DFT results

Within DFT-PBE, a two-dimensional structure of Mo3WSeTe7 (+1.5% in-plane biaxial strain) is found to have a density of states within about 0.2 eV of the Fermi energy of 0.256 states/eV per atom. GeSi15 (Amm2) ((010) biaxial strain, ε_∥ = +1.5%, ε_⊥ = 0) was studied in GFN1-xTB (tight binding), where its electron effective mass m* equals 0.36 m0. BN (boron nitride) (Fmm2) (-3% strain along [010], no Poisson relaxation) was studied in GFN1-xTB (tight binding) (remark: doubtful), where its direction-averaged hole mass m_h (harmonic mean) equals 1.373 m0. GeSi2O6 (C2) ((001) biaxial strain, ε_∥ = +2%, ε_⊥ = 0) was studied in HSE06@PBE, where its theoretical energy band gap equals 6.61 eV. GaInO3 II (uniaxially strained by +1% along [0001]) was studied in r²SCAN+D3(BJ), where its theoretical direct gap E_g,dir equals 2.375 eV. Measurements on unstrained GaInO3 (β-Ga2O3 type, C2/m) find a band gap of 3.3 eV (approximate). AgIn (Pm) (+0.8% biaxial strain in the (001) plane) was studied in DFT-PBEsol (remark: doubtful: this method may have relaxed the cell to another structure than the given one), where its density of states within about 0.2 eV of the Fermi energy equals 0.303 states/eV per atom. rutile VO2 (P42/mnm) (+2% uniaxial strain along [001], other dimensions held) was studied in PW91, where its density of states within about 0.2 eV of the Fermi energy equals 0.525 states/eV per atom, its spin polarization near the Fermi level equals 98.52 % and its largest single-site spin moment (m_max) equals 0.932 μ_B. Pb2SiSe4 (P21/c) (uniaxially strained by +2% along [001]) was studied in DFT-PBE, where its mean atomic volume equals 31.3 A^3/atom. Experiment gives unstrained Pb2SiSe4 (P21/c) a volume of 27.97 Å³/atom (diffraction). Within GW (G0W0@LDA), Ga2AlPAs2 (P3m1) is found to have a theoretical direct gap E_g,dir of 1.156 eV. PdMgTe4 (P21/c) (under biaxial strain of +1% in the (010) plane) was studied in DFT-PBEsol, where its density of states within about 0.4 eV of the Fermi energy equals 0.462 states/eV per atom, its energy difference ΔE with respect to the unstrained lattice equals 1.203 meV per atom and its mean in-plane normal stress in the tension-positive convention equals 0.737 GPa. Within SevenNet-l3i5 (machine-learned potential), TiSiC2 (P3m1) is found to have a bulk modulus B of 169 GPa. cubic yttrium(III) hydride (under biaxial strain of +1.2% in the (001) plane) was studied in AM05, where its density of states within about 0.2 eV of the Fermi energy equals 0.088 states/eV per atom, its energy difference ΔE with respect to the unstrained lattice equals -0.134 meV per atom and its mean in-plane normal stress in the tension-positive convention equals 0.241 GPa. Within DFT-r2SCAN, NbTiHfN3 (P-3m1) (P-3m1-type order, 33% pairs of dissimilar atoms) is found to have an enthalpy of formation of -1.71 eV per atom. RbGeBr2I (P4/mmm) was studied in MS2, where its theoretical energy band gap equals 0.48 eV. ZnCd3Se4 (P21) (+1.5% strain along [001], no Poisson relaxation) was studied in DFT-PBE, where its electron effective mass m* equals 0.07 m0. Zn3S2Se (P3m1) was studied in DFT-PBE, where its density equals 4.409 g/cm^3, its average nearest-neighbour interatomic distance equals 2.375 Å, its length of lattice vector a equals 3.919 Å, its c equals 9.606 Å and its avg. NN distance at the Zn site (4 neighbors) equals 2.401 Å. MoSeTe (P-6m2) (-3% biaxial strain in the (0001) plane, other dimensions held) was studied in rev-vdW-DF2 (remark: without LO-TO splitting), where its top zone-centre optical mode equals 341 cm-1. Within DFT-r2SCAN, L10 FeNi is found to have a density of states within about 0.2 eV of the Fermi energy of 0.616 states/eV per atom, a ⟨v_F⟩ of 4.926 10⁵ m/s, a spin polarization near the Fermi level of -52.48 % and a largest single-site spin moment (m_max) of 2.910 μ_B. As measured, Fe0.5Ni0.5 (alloy, Fm-3m) has an ordered moment of 2.54 μB (single crystal, for Fe, 300 K, disordered, neutron scattering). Mo2WNbS8 (P3m1) was studied in optB88-vdW (remark: doubtful: it includes the strain energy of another functional's geometry), where its enthalpy of formation equals -1.14 eV per atom. Within DFT-HSE06, Hf2PbSrO6 (P4/mmm) is found to have a theoretical direct gap E_g,dir of 4.533 eV. FeBa3Ge5O14 (P1) was studied in DFT-r2SCAN, where its largest single-site spin moment (m_max) equals 3.660 μ_B. GaInBi2O6 (R3) was studied in MACE-MPA-0 (machine-learned potential), where its frequency of the lowest Γ-point optical mode (negative values denote imaginary frequencies) equals 86.10 cm-1. Sn2Ti2SSe7 (P3m1) was studied in DFT-r2SCAN, where its theoretical direct gap E_g,dir equals 0.262 eV. CaNa2OF2 (P4/mmm) (under biaxial strain of +0.5% in the (001) plane) was studied in PET-OMat-S+D3(BJ) (machine-learned potential), where its mean atomic volume equals 16.6 A^3/atom.